SrSi2 in R-3m
functional: PET-OMat-S (machine-learned potential)
elastic Debye temperature: 403.1 K
expt.: SrSi2 (P4332): Debye temperature = 380 K (polycrystal, from elastic constants, quoted from Hashimoto et al.)